Task: estimate the PBE+D3(BJ) result for cinnabar-type HgSe.
Answer: elastic constant C33 54.12 GPa, elastic constant C44 19.38 GPa and Poisson's ratio (Hill average) 0.284
Measurements on HgSe (F-43m) find a Poisson's ratio of 0.361 (isotropic average of measured elastic constants).

Task: estimate the PBEsol result for tetragonal Ga1 O4 P1 (space group I-4).
Answer: elastic constant C33 54.42 GPa, elastic constant C44 17.80 GPa, Poisson's ratio (Hill average) 0.190, longitudinal speed of sound in a polycrystal 3.996 km/s, transverse speed of sound in a polycrystal 2.472 km/s and elastic Debye temperature 328.6 K

Task: estimate the PBEsol result for tetragonal Ag1 Mo3 (space group P4/mmm).
Answer: elastic constant C33 253.2 GPa, elastic constant C44 103.0 GPa, Drude plasma energy (mean over directions) 4.982 eV, Drude plasma energy (in the basal plane) 5.568 eV, resistivity times mean free path, ρλ (mean over directions) 8.709 10⁻¹⁶ Ω m² and resistivity times mean free path, ρλ (in the basal plane) 7.206 10⁻¹⁶ Ω m²

Q: What does PBE+D3(BJ) give for rhombohedral Br6 Cd1 Ge1 (space group R3)?
A: The elastic constant C33 is 19.77 GPa, the elastic constant C44 is 4.53 GPa and the Poisson's ratio (Hill average) is 0.283.

Task: estimate the PBEsol result for tetragonal Re3 W1 (space group P4/mmm).
Answer: elastic constant C33 471.8 GPa, elastic constant C44 187.2 GPa, Poisson's ratio (Hill average) 0.344, longitudinal speed of sound in a polycrystal 5.108 km/s, transverse speed of sound in a polycrystal 2.488 km/s and elastic Debye temperature 338.1 K
Measurements on Re3 W1 (α-Mn type, I-43m) find a Debye temperature of 348 K (calorimetric).

Task: estimate the PBE+D3(BJ) result for rhombohedral I1 Mg2 P1 (space group R3m).
Answer: elastic constant C33 36.57 GPa and elastic constant C44 5.62 GPa

Task: estimate the PBEsol result for tetragonal Ge1 Hf2 O8 Si1 (space group I-4).
Answer: elastic constant C33 356.3 GPa, elastic constant C44 84.35 GPa, Poisson's ratio (Hill average) 0.315, longitudinal speed of sound in a polycrystal 6.854 km/s, transverse speed of sound in a polycrystal 3.566 km/s and elastic Debye temperature 553.2 K

Task: estimate the LDA result for rhombohedral Ga1 O3 Sc1 (space group R-3).
Answer: elastic constant C33 308.1 GPa, elastic constant C44 90.97 GPa, Poisson's ratio (Hill average) 0.323, longitudinal speed of sound in a polycrystal 7.970 km/s, transverse speed of sound in a polycrystal 4.074 km/s and elastic Debye temperature 624.8 K

Task: estimate the LDA result for trigonal Ge7 Pb5 (space group P3).
Answer: elastic constant C33 104.2 GPa and elastic constant C44 23.72 GPa

Q: What does PBEsol give for trigonal Ga1 In2 Sb3 (space group P3m1)?
A: The elastic constant C33 is 86.71 GPa, the elastic constant C44 is 20.44 GPa, the Poisson's ratio (Hill average) is 0.284, the Vickers hardness (empirical estimate) is 3.436 GPa, the longitudinal speed of sound in a polycrystal is 3.656 km/s and the transverse speed of sound in a polycrystal is 2.009 km/s.

Task: estimate the PBE result for rhombohedral Ge1 Mg2 O6 Sn1 (space group R3).
Answer: elastic constant C33 277.5 GPa, elastic constant C44 81.80 GPa, Poisson's ratio (Hill average) 0.268, longitudinal speed of sound in a polycrystal 7.208 km/s, transverse speed of sound in a polycrystal 4.056 km/s and elastic Debye temperature 608.1 K

Task: estimate the LDA result for trigonal Cd1 Se3 Zn2 (space group P3m1).
Answer: elastic constant C33 117.6 GPa, elastic constant C44 21.10 GPa, Poisson's ratio (Hill average) 0.332, longitudinal speed of sound in a polycrystal 4.167 km/s, transverse speed of sound in a polycrystal 2.091 km/s and elastic Debye temperature 243.3 K

Q: What does PBE give for rutile-type SiO2?
A: The elastic constant C33 is 691.3 GPa, the elastic constant C44 is 229.0 GPa, the Poisson's ratio (Hill average) is 0.201, the longitudinal speed of sound in a polycrystal is 11.42 km/s, the transverse speed of sound in a polycrystal is 6.985 km/s and the elastic Debye temperature is 1146 K.
Experimentally, it has a C33 of 776 GPa (stishovite (rutile structure), 298 K), a C44 of 252 GPa (stishovite (rutile structure), 298 K), a Poisson's ratio of 0.204 (ultrasonic sound velocities), a longitudinal speed of sound of 11.92 km/s (stishovite, 300 K), a transverse speed of sound of 6.898 km/s (stishovite, 298 K, ultrasonic pulse) and a Debye temperature of 1217 K (stishovite, 298 K, from elastic constants, from room-temperature elastic moduli).

Task: estimate the PBE+D3(BJ) result for trigonal ordered AlSe0.5S0.5 (space group P-3m1) (with the lattice vectors of Ga2SeS).
Answer: elastic constant C33 46.33 GPa, elastic constant C44 12.03 GPa and Poisson's ratio (Hill average) 0.246

Task: estimate the LDA result for trigonal La1 Lu1 O3 (space group P3m1).
Answer: elastic constant C33 170.6 GPa, elastic constant C44 80.65 GPa, Poisson's ratio (Hill average) 0.388, longitudinal speed of sound in a polycrystal 4.758 km/s, transverse speed of sound in a polycrystal 2.039 km/s and elastic Debye temperature 286.5 K

Q: What does WC give for GaAlBi2 (space group P3m1)?
A: The elastic constant C33 is 86.68 GPa, the elastic constant C44 is 17.51 GPa, the Poisson's ratio (Hill average) is 0.286, the longitudinal speed of sound in a polycrystal is 3.301 km/s, the transverse speed of sound in a polycrystal is 1.807 km/s and the elastic Debye temperature is 188.0 K.

Task: estimate the PBE result for rhombohedral In1 P1 (space group R-3m).
Answer: elastic constant C33 131.3 GPa and elastic constant C44 25.57 GPa

Q: What does PBEsol give for CuAu-type In0.5Ga0.5P?
A: The elastic constant C33 is 113.4 GPa and the elastic constant C44 is 52.28 GPa.

Q: What does PBEsol give for tetragonal C1 Cu2 N2 (space group I4/mmm)?
A: The elastic constant C33 is 234.4 GPa, the elastic constant C44 is 18.00 GPa, the Poisson's ratio (Hill average) is 0.397, the longitudinal speed of sound in a polycrystal is 5.719 km/s, the transverse speed of sound in a polycrystal is 2.360 km/s and the elastic Debye temperature is 348.4 K.

Q: What does r²SCAN+D3(BJ) give for tetragonal H1 O1 (space group P41212)?
A: The elastic constant C33 is 34.60 GPa, the elastic constant C44 is 16.16 GPa and the Poisson's ratio (Hill average) is 0.216.

Q: What does PBEsol give for 4H diamond (C) (space group P63/mmc)?
A: The elastic constant C33 is 1279 GPa, the elastic constant C44 is 479.4 GPa, the Poisson's ratio (Hill average) is 0.078, the Vickers hardness (empirical estimate) is 80.04 GPa, the longitudinal speed of sound in a polycrystal is 18.08 km/s and the transverse speed of sound in a polycrystal is 12.23 km/s.
In experiments on C (diamond, Fd-3m), the Poisson's ratio is 0.07 (298 K), the Knoop hardness is 7000 kgf/mm² (298 K), the longitudinal speed of sound is 18.2 km/s (natural diamond) and the transverse speed of sound is 12.3 km/s (derived from measured elastic constants).

Q: What does PBE give for LiNa2SbI6 (space group P4/m)?
A: The elastic constant C33 is 44.10 GPa, the elastic constant C44 is 4.28 GPa, the Poisson's ratio (Hill average) is 0.351, the longitudinal speed of sound in a polycrystal is 2.194 km/s, the transverse speed of sound in a polycrystal is 1.050 km/s and the elastic Debye temperature is 102.9 K.

Task: estimate the r2SCAN result for tetragonal Cd2 Se3 Zn1 (space group I-4m2).
Answer: elastic constant C33 73.28 GPa, elastic constant C44 26.35 GPa, Poisson's ratio (Hill average) 0.347, longitudinal speed of sound in a polycrystal 3.850 km/s, transverse speed of sound in a polycrystal 1.864 km/s and elastic Debye temperature 208.9 K

Q: What does PBE give for rhombohedral Ge1 Mg1 O3 (space group R-3) (with the lattice vectors of MgTiO3)?
A: The elastic constant C33 is 239.7 GPa, the elastic constant C44 is 62.58 GPa, the Poisson's ratio (Hill average) is 0.249, the longitudinal speed of sound in a polycrystal is 7.283 km/s, the transverse speed of sound in a polycrystal is 4.207 km/s and the elastic Debye temperature is 634.6 K.
Experiment gives unstrained Ge1 Mg1 O3 (ilmenite structure, R-3) a longitudinal speed of sound of 7.97 km/s (polycrystal) and a transverse speed of sound of 4.21 km/s (polycrystal).

Q: What does AM05 give for wurtzite CdS (space group P63mc)?
A: The elastic constant C33 is 85.76 GPa, the elastic constant C44 is 14.44 GPa, the Poisson's ratio (Hill average) is 0.364, the longitudinal speed of sound in a polycrystal is 4.076 km/s, the transverse speed of sound in a polycrystal is 1.882 km/s and the elastic Debye temperature is 214.9 K.
In experiments on CdS (P63mc), the C33 is 91.83 GPa (B4 (α-ZnS type), 300 K), the C44 is 14.87 GPa (hexagonal, single crystal, 298 K), the Poisson's ratio is 0.364 (isotropic average of measured elastic constants), the longitudinal speed of sound is 4.25 km/s (single crystal, low temperature, resonant Brillouin scattering), the transverse speed of sound is 1800 m/s (hexagonal, point group 6mm, single crystal, shear mode) and the Debye temperature is 215 K (wurtzite, calorimetric, low-temperature limit).

Q: What does r2SCAN give for Na2Se (space group P63/mmc)?
A: The elastic constant C33 is 31.52 GPa and the elastic constant C44 is 17.68 GPa.

Task: estimate the PBE result for Sr2NbZrO6 (space group P4/mmm).
Answer: elastic constant C33 320.4 GPa and elastic constant C44 64.09 GPa

Task: estimate the PBEsol result for trigonal Ge2 Sn1 Te3 (space group P3m1).
Answer: elastic constant C33 53.03 GPa, elastic constant C44 42.32 GPa, Poisson's ratio (Hill average) 0.203, longitudinal speed of sound in a polycrystal 3.599 km/s, transverse speed of sound in a polycrystal 2.197 km/s and elastic Debye temperature 238.8 K

Task: estimate the RPBE result for tetragonal Te5 Tl2 (space group I4/m).
Answer: elastic constant C33 30.23 GPa, elastic constant C44 8.03 GPa, Poisson's ratio (Hill average) 0.166, longitudinal speed of sound in a polycrystal 1.922 km/s, transverse speed of sound in a polycrystal 1.216 km/s and elastic Debye temperature 113.5 K

Task: estimate the PBEsol result for hP12-WB2 (space group P63/mmc).
Answer: elastic constant C33 714.4 GPa, elastic constant C44 240.2 GPa, Poisson's ratio (Hill average) 0.221, longitudinal speed of sound in a polycrystal 7.179 km/s, transverse speed of sound in a polycrystal 4.299 km/s and elastic Debye temperature 679.4 K

Task: estimate the PBEsol result for wurtzite GaP (space group P63mc).
Answer: elastic constant C33 184.9 GPa, elastic constant C44 40.19 GPa, Poisson's ratio (Hill average) 0.261, Vickers hardness (empirical estimate) 7.466 GPa, longitudinal speed of sound in a polycrystal 6.137 km/s and transverse speed of sound in a polycrystal 3.491 km/s
Experimentally, GaP (F-43m) has a Poisson's ratio of 0.31 (single crystal), a longitudinal speed of sound of 6.32 km/s (298 K) and a transverse speed of sound of 3.75 km/s. Experimentally, GaP (sphalerite, F-43m) has a Vickers hardness of 940 kgf/mm² (50 g load, square pyramid).

Task: estimate the r2SCAN result for trigonal F1 Li2 (space group P-3m1).
Answer: elastic constant C33 102.8 GPa, elastic constant C44 4.09 GPa and Poisson's ratio (Hill average) 0.290